Simulation summary

Calculations on P on the S site (next to 6 Mg) in MgPbSSe (space group P-6m2) (1/8 substitution) with PET-OMat-S (machine-learned potential) yield a ΔE_sub of 2.29 eV.
Calculations on AuBa2Pd2Sr2 (space group R3m) with MS-PBEl (remark: doubtful: it includes the strain energy of another functional's geometry) yield a formation energy referenced to the R-3m phases of Sr4Pd2Au and Ba4Pd2Au of 23.32 meV per atom.
Calculations on Fe3CoNi (space group P4mm) with DFT-PBEsol yield a polycrystalline transverse sound velocity of 2.733 km/s and a Debye temperature ΘD from the average sound velocity of 409.6 K.
Calculations on Bi on the Cu site in 3R-CuLaO2 (1/8 substitution) with DFT-r2SCAN (remark: doubtful: the result may have an error that comes from the set-up or the analysis) yield a highest spin magnetic moment among all atomic sites of 0.287 μ_B.
Calculations on a sheet of Sn4PtS9Se (space group Cm) (2 layers) with r2SCAN+D3(BJ)+SOC yield a cleavage energy of 0.32 J/m2.
With DFT-r2SCAN, we obtain for Co5Al6 (space group Immm) an atomic volume of 12.1 Å³/atom.
With DFT-r2SCAN, we obtain for wakefieldite (yttrium orthovanadate) a cell length a of 7.129 angstrom and a lattice parameter c of 6.284 angstrom. When it is measured, a = 7.116, c = 6.287 Å (powder XRD).
With EV93, we obtain for the (11-20) surface of KNaHg2Br6 (space group R-3) (10.7 Å film) an ionization energy of 6.57 eV.